Computed values

Task: estimate the LDA result for a nanosheet of BP (P6_3/mmc) (2 monolayers).
Answer: ionization energy 5.35 eV

Task: estimate the HSE06@PBE result for a sheet of PbO (Pmn21) (1 layer).
Answer: calculated smallest direct gap 3.209 eV
Experimentally, bulk PbO (P4/nmm) has a smallest direct gap of 2.84 eV (300 K, optical absorption).

Task: estimate the LDA+U result for SrPbHfTiO6 (I-4).
Answer: volume 12.5 Å³ per atom

Task: estimate the PBE result for the (110) Ti2Cd surface (I4/mmm) (8.1 Å thick film).
Answer: work function 3.81 eV

Q: What does PBEsol give for the neutral silicon self-interstitial (Si_i) in HfPtSi (F-43m) (supercell size: 24 atoms, reference: pure elements) (remark: doubtful: it includes the strain energy of another functional's geometry)?
A: The formation energy is 2.87 eV.

Q: What does PBEsol give for the (11-20) Nb2C surface (P-3m1) (6.2 Å thick film)?
A: The density of states within about 0.2 eV of the Fermi level is 0.854 states/eV per atom.

Q: What does r2SCAN give for a nanosheet of Hf3ZrSe5S3?
A: The electron affinity is 5.13 eV.

Q: What does PBEsol give for the (010) LaAu surface (Cmcm) (17.0 Å thick film)?
A: The density of states within about 0.2 eV of the Fermi level is 0.928 states/eV per atom.

Task: estimate the r2SCAN result for Lu2FeAl3 (R-3m).
Answer: density of states within about 0.4 eV of the Fermi level 0.663 states/eV per atom, spin polarisation near the Fermi level -13.19 % and largest spin moment on one atom 2.695 μB

Q: What does PBEsol give for the neutral carbon vacancy (V_C) in Si3C (Imm2) (40-atom cell, Si-rich growth conditions)?
A: The formation energy is 0.63 eV.

Task: estimate the PET-OMat-S (machine-learned potential) result for the (100) TiNbO4 surface (Cmmm) (6.6 Å thick film).
Answer: surface energy 0.46 J/m²

Q: What does PBEsol give for tantalum replacing thorium (Ta_Th) in ThGeO4 (I4_1/amd) (1/6 substitution)?
A: The net spin moment of the cell is 0.926 μB.

Q: What does r2SCAN give for the (110) chalcopyrite AgInS2 surface (4.2 Å thick film)?
A: The ionization energy is 6.34 eV.

Task: estimate the MACE-MPA-0 (machine-learned potential) result for the (001) NbPt2 surface (Immm) (16.9 Å thick film).
Answer: surface energy 2.01 J/m²

Task: estimate the PET-OMAD-S (machine-learned potential) result for neutral antisite selenium on the tellurium sublattice (Se_Te) in ordered WSe1.5Te0.5 (P3m1) (supercell size: 24 atoms, reference: pure elements) (remark: doubtful: it includes the strain energy of another functional's geometry).
Answer: formation energy -0.93 eV

Task: estimate the PBE+D3(BJ) result for a nanosheet of NbWS3Se (C2/m) (2 monolayers).
Answer: density of states within about 0.2 eV of the Fermi level 0.553 states/eV per atom

Q: What does LDA give for the neutral zirconium vacancy (V_Zr) in tetragonal ZrH2 (24-atom cell, H-rich growth conditions) (remark: doubtful: it includes the strain energy of another functional's geometry)?
A: The formation energy is 0.97 eV.

Q: What does PBE+D3(BJ) give for a nanosheet of Bi2Sb2Se3Te3 (C2/m) (1L)?
A: The electron affinity is 4.53 eV.

Task: estimate the r2SCAN result for Al substituting for Si in Cs2SiSe3 (C2/m) (25% Al) (remark: doubtful: the moment doesn't fit the electron count, so bands are partly filled on this k-mesh).
Answer: net spin moment of the cell 0.863 μB and largest spin moment on one atom 0.156 μB

Q: What does LDA give for NaMnFeAs2 (Cmme)?
A: The density of states within about 0.4 eV of the Fermi level is 0.786 states/eV per atom, the spin polarisation near the Fermi level is -39.72 % and the largest spin moment on one atom is 1.587 μB.

Q: What does r2SCAN give for the (111) facet of cuprite (Cu2O) (9.8 Å thick film)?
A: The electron affinity is 4.07 eV.
As measured, Cu2O (Pn-3m) has an electron affinity of 3.1 eV (approximate value).

Task: estimate the LDA result for P substituting for Se (next to 3 Sb) in a sheet of Bi2Sb4Se6Te3 (1 in 12) (remark: doubtful: it includes the strain energy of another functional's geometry).
Answer: substitution energy 1.49 eV

Task: estimate the PBE+D2 result for indium replacing molybdenum (In_Mo) in MoOSe (P2_13) (25% In-doped).
Answer: density of states within about 0.4 eV of the Fermi level 0.643 states/eV per atom

Q: What does r2SCAN give for the (010) CoNiGe2 surface (Pmn2_1) (21.3 Å thick film)?
A: The density of states within about 0.2 eV of the Fermi level is 0.504 states/eV per atom.

Q: What does PBE give for gallium replacing indium (Ga_In) in corundum-type In2O3 (25% Ga-doped)?
A: The calculated widest gap near the Fermi level is 1.135 eV and the calculated gap between filled and empty levels is 1.135 eV.
Experiment gives undoped In2O3 (corundum (α), R-3c) an optical gap of 3.7 eV.

Q: What does LDA give for the (100) MgCdZnO3 surface (Imm2) (6.7 Å thick film)?
A: The electron affinity is 4.86 eV.

Q: What does PBE give for the (001) SrHfO3 surface (Pnma) (11.5 Å thick film)?
A: The electron affinity is 1.91 eV.

Q: What does PBE+D3(BJ) give for a nanosheet of VSn2S3Se3 (Cm) (1L)?
A: The mean distance to the nearest neighbour is 2.495 Å, the height between the outermost atoms is 3.198 Å, the lattice constant a is 3.593 Å and the lattice constant b is 19.43 Å.

Task: estimate the PBE result for the (010) B27-TiB surface (4.6 Å thick film) (remark: doubtful: it includes the strain energy of another functional's geometry).
Answer: surface energy 3.12 J/m²

Q: What does r2SCAN give for the (110) Ge2N2O surface (Cmc2_1) (9.8 Å thick film)?
A: The ionization energy is 6.79 eV.

Task: estimate the PBE result for AuCu3 (P-6m2).
Answer: bulk modulus 139 GPa
In the lab, AuCu3 (Pm-3m) shows a bulk modulus of 152 GPa.

Task: estimate the PET-OMAD-S+D3(BJ) (machine-learned potential) result for ordered In0.5Ga0.5Sb (P3m1).
Answer: volume 30.4 Å³ per atom